First-principles data

triclinic SeS in P1, no. 1, +1.5% isotropic strain within the (010) plane | HSE06+D3 | lattice constant a: 4.671 Å | lattice constant b: 4.604 Å | lattice constant c: 9.373 Å | density: 3.138 g/cm³ | mean distance to the nearest neighbour: 2.149 Å | shortest distance from S to its first shell of neighbours: 2.034 Å; vs measured: unstrained SeS (phase not stated): density = 3.29 g/cm³
MoNiAl2 in P4/mmm | DFT-PBEsol | bulk modulus: 178 GPa
tetragonal YPdCdGe2 in I-4m2, no. 119 | DFT-PBEsol | bulk modulus: 103 GPa
LiNbTe2 in P63/mmc | hybrid DFT (HSE06) | lowest optical phonon at the zone centre (negative if imaginary): 35.30 cm⁻¹
trigonal Mg4HgZnTe6 in P3m1, no. 156 | SevenNet-l3i5 (machine-learned potential) | elastic constant C44: 10.81 GPa | Poisson's ratio (Hill average): 0.340 | longitudinal speed of sound in a polycrystal: 3.267 km/s | transverse speed of sound in a polycrystal: 1.609 km/s | elastic Debye temperature: 165.7 K
trigonal ZnGa2GeO6 in P-3m1, no. 164 | r²SCAN0 | theoretical smallest direct gap: 2.352 eV
orthorhombic Li2PbS3 in Imm2, no. 44, in the unit cell of Li2SnS3 | DFT-PBEsol (remark: without LO-TO splitting) | highest zone-center phonon frequency: 419 cm-1
trigonal SrPbHg2O2S2 in P3m1, no. 156 | r²SCAN+rVV10 (remark: doubtful) | hole mass (harmonic mean over directions): 0.689 m_e
rhombohedral ZrHgTe2 in R-3m, no. 166 | PET-OMAD-S (machine-learned potential) (remark: without LO-TO splitting) | highest zone-center phonon frequency: 235 cm-1
tetragonal BaRuIrGe2 in I-4m2, no. 119 | DFT-PBEsol | resistivity times mean free path, ρλ (in the basal plane): 30.11 10⁻¹⁶ Ω m² | resistivity times mean free path, ρλ (along c): 12.43 10⁻¹⁶ Ω m² | Poisson's ratio (Hill average): 0.217 | longitudinal speed of sound in a polycrystal: 4.053 km/s | transverse speed of sound in a polycrystal: 2.437 km/s | elastic Debye temperature: 294.9 K
tetragonal Ni8Sn in I4/mmm, no. 139, +1.5% isotropic strain within the (001) plane | DFT (r2SCAN) | strain normal to the (001) plane: -1.787 %
cubic Ba2IrZnO6 in Fm-3m, no. 225, ε_biax = +2% in the (001) plane, all other strains zero | DFT-PBEsol (remark: not the ground state; without LO-TO splitting) | highest zone-center phonon frequency: 697 cm-1
tetragonal IrSi in P4/nmm, no. 129 | DFT-PBEsol | lowest optical phonon at the zone centre (negative if imaginary): 87.77 cm⁻¹
rhombohedral PdAu2Zn2 in R-3m, no. 166, -1.5% isotropic strain within the (0001) plane | HISS | volume: 15.3 Å³/atom
tetragonal PbO in P42/mnm, no. 136 | DFT (r2SCAN) | volume: 19.2 Å³/atom; vs measured: PbO (P4/nmm): volume = 19.68 Å³/atom (77 K, diffraction)
monoclinic Ba3Sr3O2Se4 in C2, no. 5 | DFT (r2SCAN) | theoretical band gap: 2.14 eV
monoclinic SbInSe3 in P21/m, no. 11 | DFT-PBEsol (remark: doubtful) | β of the conventional cell: 90.89 °
orthorhombic Ag2ZnSiS2Se2 in Fmm2, no. 42 | hybrid DFT (HSE06) | formation energy: -0.53 eV/atom
rhombohedral Sb2Al2PAs3 in R3m, no. 160 | DFT-PBEsol | formation energy: 0.00 eV/atom
orthorhombic Ga2AsSb in Pmm2, no. 25 | PET-OMAD-S (machine-learned potential) (remark: without LO-TO splitting) | highest zone-center phonon frequency: 248 cm-1
MnRhSb in F-43m | AM05 | theoretical band gap: 0.00 eV
IrRh2 in I4/mmm | DFT (r2SCAN) | density of states within about 0.2 eV of the Fermi level: 1.091 states/eV per atom | mean Fermi velocity: 5.677 10⁵ m/s | Drude plasma energy (mean over directions): 9.393 eV | Drude plasma energy (in the basal plane): 9.668 eV | Drude plasma energy (along c): 8.815 eV | resistivity times mean free path, ρλ (mean over directions): 3.933 10⁻¹⁶ Ω m²
monoclinic Rb2ZrClI3Br2 in Cm, no. 8, +2% strain applied along the [001] axis | r²SCAN+D3(BJ) | mean electronic relative permittivity: 3.423 | long-wavelength refractive index (mean over directions): 1.850
monoclinic Ge2S3Se in Cm, no. 8 | rVV10 | lattice constant a: 10.79 Å | lattice constant b: 6.021 Å | lattice constant c: 5.882 Å | density: 3.299 g/cm³ | mean distance to the nearest neighbour: 2.296 Å | β of the conventional cell: 122.4 °